First-principles data

## zinc blende aluminum antimonide
MS2 results
remark: without LO-TO splitting
maximum zone-center phonon frequency (no LO-TO splitting): 323 cm-1
lab value: highest zone-centre phonon = 319 cm⁻¹ (infrared reststrahlen reflectivity)

## lithium hydroxide (LiOH) (P4/nmm, No. 129), structure from r2SCAN with the rVV10 vdW correction
diffusion Monte Carlo results
cohesive energy: 3.95 eV atom⁻¹
lab value: cohesive energy = 1111.1 kJ/mol (298.15 K, atomisation enthalpy at 298 K)

## monoclinic silver orthovanadate
PBE+U results
E_form: -1.23 eV atom⁻¹

## manganese phosphorus trisulfide (MnPS₃) (C2/m, No. 12)
SCAN results
remark: in its own antiferromagnetic order
net magnetization: 0.00 μB/atom

## Cs₂Ge₃MgSe₈ (P2₁2₁2₁, No. 19), structure from r2SCAN with the rVV10 vdW correction
G₀W₀@r²SCAN results
theoretical band-gap energy: 3.07 eV
lab value: band gap = 2.04 eV (orthorhombic)

## LaRhO3 (Pnma)
HSEsol results
atomic volume: 12.0 Å3/atom
lab value: volume = 12.43 Å³/atom (294 K, diffraction)

## rhombohedral chromium tribromide
r²SCAN+U+rVV10 results
m_spin(Cr): 2.91 Bohr magnetons
lab value: ordered moment = 2.74 μB (for Cr, extrapolated to 0 K, by neutron diffraction, on a powder)

## GdPt intermetallic (Pnma, No. 62)
PBE0 results
m_spin(Gd): 7.06 Bohr magnetons

## tetragonal lanthanum oxychloride (P4/nmm, No. 129), structure from r2SCAN relaxation
DD-RSH-CAM with spin-orbit coupling results
theoretical band-gap energy: 6.93 eV

## InAlP₂ (indium aluminum phosphide) (I4̄2d, No. 122)
LAK results
a: 5.740 angstrom
lattice parameter c: 11.401 angstrom

## BaO₉Te₄ (C2/c, No. 15)
RPBE results
a: 21.054 angstrom
lattice parameter b: 4.751 angstrom
lattice parameter c: 23.898 angstrom
unit-cell angle β: 112.28 degrees

## titanium aluminum carbide 312 (Ti₃AlC₂) (P6₃/mmc, No. 194)
vdW-DF2 results
remark: without LO-TO splitting
maximum zone-center phonon frequency (no LO-TO splitting): 616 cm-1
lab value: highest zone-centre phonon = 663 cm⁻¹ (by Raman scattering)

## YNiAl (P-62m)
rVV10 results
atomic volume: 18.4 Å3/atom

## baryte (barium sulfate)
LDA results
ε(0): 11.6
lab value: static permittivity = 7.7 (barite, single crystal, principal axis 3)

## wurtz-stannite Cu₂MgS₄Si
PBE results
a: 7.599 angstrom
lattice parameter b: 6.459 angstrom
lattice parameter c: 6.214 angstrom
lab value: a = 7.563, b = 6.448, c = 6.179 Å (single crystal, single-crystal X-ray diffraction, on the paper's own axes)

## skutterudite cobalt triarsenide (Im3̄, No. 204)
HSE06+D3 results
E_form: -0.33 eV atom⁻¹

## YIG (Y₃Fe₅O₁₂) (Ia3̄d, No. 230)
HSEsol results
theoretical direct band gap: 3.19 eV
lab value: band gap = 2.8 eV

## tungsten (W) (Im3̄m, No. 229)
OFR2 results
longitudinal sound speed c_l: 5.25 km/s
transverse sound velocity: 2.85 km/s
T_Debye: 378 K
lab value: longitudinal speed of sound = 5.216 km/s (297 K, isotropic average from single-crystal elastic constants), transverse speed of sound = 2.88 km/s, Debye temperature = 384 K (bcc, 0 K, from elastic constants)

## mercury chromium sulfide (HgCr₂S₄) (Fd3̄m, No. 227)
vdW-DF-cx results
E_form: -0.60 eV atom⁻¹

## LaIr₃ intermetallic (R3̄m, No. 166)
AM05 results
E_form: -0.46 eV atom⁻¹

## neodymium ditelluride (NdTe₂) (P4/nmm, No. 129)
HSE06+D3 results
E_form: -1.56 eV atom⁻¹

## rock salt strontium selenide
PET-OMAD, Reuss's bound at 300 K, on a structure that the potential relaxed and DFT didn't results
compression modulus: 41 GPa
lab value: bulk modulus = 45.2 GPa (powder)

## Ag₂I₃O₁₁V (Pbca, No. 61)
r²SCAN+D4 results
E_form: -0.78 eV atom⁻¹

## rock salt silver fluoride (Fm3̄m, No. 225)
LDA results
E_form: -0.93 eV atom⁻¹
lab value: formation enthalpy = -48.5 kcal/mol (NaCl type, 298 K)

## GdRu2 (P63/mmc)
HSEsol results
E_form: -0.24 eV atom⁻¹
lab value: formation enthalpy = -65.1 kJ/mol (powder, direct synthesis calorimetry)

## cubic perovskite thallium manganese chloride (Pm3̄m, No. 221)
HSE06 results
theoretical direct band gap: 5.20 eV

## griceite (lithium fluoride)
BLYP results
E_form: -3.10 eV atom⁻¹
lab value: formation enthalpy = -146.3 kcal/mol (rock-salt)

## BiMg₂VO₆ (bismuth magnesium vanadium oxide) (Pnma, No. 62)
HSEsol results
remark: of the electrons alone, at long wavelengths
index of refraction (n): 1.91
optical anisotropy Δn: 0.131

## layered perovskite strontium pyroniobate (Cmc2₁, No. 36)
RPBE results
E_form: -2.77 eV atom⁻¹

## antifluorite potassium selenide
HSE06 results
atomic volume: 38.0 Å3/atom
lab value: volume = 37.69 Å³/atom (diffraction)

## zircon-type lutetium phosphate
r2SCAN results
theoretical direct band gap: 6.87 eV
lab value: optical gap = 8.6 eV (host exciton creation energy)

## fluorite-type lanthanum dihydride (Fm3̄m, No. 225)
r2SCAN results
cohesive energy: 3.61 eV atom⁻¹